DFT results

Within PET-OMat-S (machine-learned potential), rhombohedral Al₆Ni (112̄0) (space group R3̄m) (film 4.2 angstroms in thickness) is found to have a surface energy of 1.12 J/m².
Within DFT (PBEsol), the (001) surface of PdSe2 (space group Pa-3) (9.3 Å film) is found to have a work function of 4.78 eV. Experiment gives PdSe2 (puckered pentagonal layered, Pbca) a work function of 4.88 eV (film, 20 layers, Kelvin probe force microscopy).
An oxygen atom occupying a sulfur lattice site (OS) in hexagonal PbS₂Ta (space group P6₃/mmc) (6.25% O substitution) was studied in DFT (r2SCAN), where its lattice constant a equals 3.341 Å, its lattice constant c equals 17.90 Å, its mean distance from the doped site to its 3 nearest neighbours equals 2.091 Å and its change in volume per atom equals -1.023 %.
tetragonal O₂Si (space group I4₁/amd) was studied in non-SCC DFTB (tight binding), where its volume equals 8.2 Å³ per atom. Experimentally, O2Si (P3221) has a volume of 12.58 Å³/atom (298 K, diffraction).
tetragonal GaN₄Sc₂Y (space group I4/mmm) was studied in PET-OMAD-S (machine-learned potential), where its volume equals 11.7 Å³ per atom.
Within DFT (PBE), an oxygen atom occupying a nitrogen lattice site (ON) in hexagonal HfN₂W (space group P6̄m2) (1 of 18 replaced) is found to have a density of states within about 0.4 eV of the Fermi level of 0.399 states/eV per atom.
Within DFT (LDA), cubic Br₆K₂Pt (111) (space group Fm3̄m) (film 5.8 angstroms in thickness) is found to have an ionization energy of 6.35 eV.
Within DFT (PBEsol), TiZrO4 (space group I-4m2) is found to have a volume of 12.7 Å³ per atom.
Within PBE+D3(BJ), neutral antisite molybdenum on the zirconium sublattice (MoZr) in hexagonal MoS₄Zr (space group P6̄m2) (calculated in a cell of 24 atoms) is found to have a mean outward shift of the defect site's first shell of neighbours of -0.113 Å and a largest shift of a host atom of 0.115 Å.
Within HSE06+D3(BJ), monoclinic Hg₃SeTe₄Zn₂ (space group Cm) is found to have a calculated widest gap near the Fermi level of 0.332 eV and a calculated gap between filled and empty levels of 0.332 eV.
A sulfur atom occupying a nitrogen lattice site (SN) in trigonal C₂CrMo₃N₂ (space group P3̄m1) (1 of 8 replaced) was studied in BLYP (remark: doubtful), where its density of states within about 0.4 eV of the Fermi level equals 0.389 states/eV per atom.
Ta substituting for Ti in TiPtSi (space group I-4m2) (under -0.8% of biaxial strain in the (001) plane (on the ordered crystal's own axes), 6.25% Ta) was studied in DFT (PBE) (remark: doubtful: the moment doesn't fit the electron count, so bands are partly filled on this k-mesh), where its net spin moment of the cell equals 0.770 μB and its largest spin moment on one atom equals 0.048 μB.